intermetallic Pd₃Au₈ (001) in C2/m, No. 12, film thickness 9.9 Å
functional: EAM (force field)
γ_surf: 1.39 J m-2

vanadium molybdenum nitride (V₃Mo₅N₈) in P2/m, No. 10, neutral v_N defect (site 2 of 4), pure-element reservoirs, 32-atom supercell
functional: PBEsol
formation energy E_f: 2.44 eV

scheelite-type BaWO₄ in I4₁/a, No. 88, Ge_W defect, 1-in-4 replacement
functional: r²SCAN
total magnetic moment per cell: 2 μB
max. atomic spin moment ms: 0.561 μB

hafnium titanium vanadium selenide (HfTi₂VSe₈) in P2/m, No. 10
functional: r2SCAN+D3(BJ)
formation energy per atom: -1.22 eV atom⁻¹

Ti2Si2MoC5 in P3m1
functional: rMS-RPBEl
electronic density of states near the Fermi level (within about 0.4 eV): 0.313 states/eV per atom

intermetallic PdAu₃ in Pmm2, No. 25, neutral V_Au defect (site 1 of 3), 32 atoms per supercell
functional: PBEsol
electronic density of states near the Fermi level (within about 0.4 eV): 0.397 states/eV per atom

intermetallic LiNbIrAl (110) in F4̄3m, No. 216, film thickness 6.5 Å
functional: r²SCAN
mean NN distance: 2.568 Å
film thickness (nucleus to nucleus): 6.616 Å
minimum interatomic distance: 2.482 Å

Mg₂Si₃O₈ (110) in C2/m, No. 12, film thickness 14.2 Å
functional: HSE06
γ_surf: 1.34 J m-2

K2H2FeOF5 in C2/c, Cs substituting for K, 1 in 8
functional: WC
total magnetic moment per cell: 20 μB
max. atomic spin moment ms: 4.124 μB

chalcopyrite ZnSnAs₂, Se_Zn defect, 1-in-10 replacement
functional: HSE12s
calculated largest Eg near the Fermi energy: 0.909 eV
calculated occupied-unoccupied gap: 0.909 eV
measured: undoped ZnSnAs2 (I-42d): band gap = 0.59 eV (single crystal)

magnesium ruthenium iron phosphide (MgRuFeP₂) in I4̄m2, No. 119, Ni_Ru defect, 1-in-5 replacement
functional: HSE06
electronic density of states near the Fermi level (within about 0.4 eV): 0.272 states/eV per atom

Ti₄C₃O in Cmmm, No. 65, B_C defect (site 2 of 2), 1-in-12 replacement
functional: r2SCAN+SOC
electronic density of states near the Fermi level (within about 0.4 eV): 0.305 states/eV per atom

BaSrAl₄S₄Se₄ in C222, No. 21
functional: optB88-vdW
me*: 0.32 m₀

intermetallic ScAuAg (110) in P4/mmm, No. 123, film thickness 5.0 Å
functional: SevenNet-0 (machine-learned potential)
γ_surf: 0.96 J m-2

Zr4CuSe4S4 in F-43m, (001) surface, 10.4 Å film
functional: PBEsol
electronic density of states near the Fermi level (within about 0.2 eV): 0.284 states/eV per atom

intermetallic NiAg₂Al₅ (112̄0) in R3m, No. 160, film thickness 4.3 Å
functional: PBEsol
near-EF spin polarization: -11.30 %
max. atomic spin moment ms: 0.377 μB

intermetallic TiMoCoAl in F4̄3m, No. 216, W_Mo defect, 1-in-8 replacement
functional: OFR2
remark: doubtful: it includes the strain energy of another functional's geometry
ΔE_sub: 0.24 eV

CsK2OsO4 in I-4m2, (100) surface, 9.6 Å film
functional: HSE06
max. atomic spin moment ms: 0.424 μB

hafnium titanium phosphide (Hf₂Ti₂P₅) in C2/m, No. 12
functional: HSE06
remark: doubtful: it includes the strain energy of another functional's geometry
formation energy per atom: -1.08 eV atom⁻¹

Ge₆SiC (112̄0) in R3m, No. 160, film thickness 3.8 Å
functional: rev-vdW-DF2
CBM depth below vacuum: 4.05 eV

intermetallic La₉ScSn₂ in P4/mmm, No. 123, Ga_Sn defect, 1-in-4 replacement
functional: PBEsol
electronic density of states near the Fermi level (within about 0.4 eV): 1.272 states/eV per atom

Hf₃SiC (110) in Cmcm, No. 63, film thickness 6.5 Å
functional: PBEsol
γ_surf: 2.67 J m-2

Sc₇BCl₁₂ in R3̄, No. 148, Ti_Sc defect (next to 6 Cl), 1-in-14 replacement
functional: r²SCAN
remark: doubtful: the cells may be in different spin or electronic states, so their differences needn't come from the stated change
electronic density of states near the Fermi level (within about 0.4 eV): 0.356 states/eV per atom
near-EF spin polarization: -6.02 %
total magnetic moment per cell: 1.713 μB

intermetallic RuCuAl₃ (110) in I4mm, No. 107, film thickness 6.6 Å
functional: PBEsol
remark: doubtful
electronic density of states near the Fermi level (within about 0.2 eV): 0.394 states/eV per atom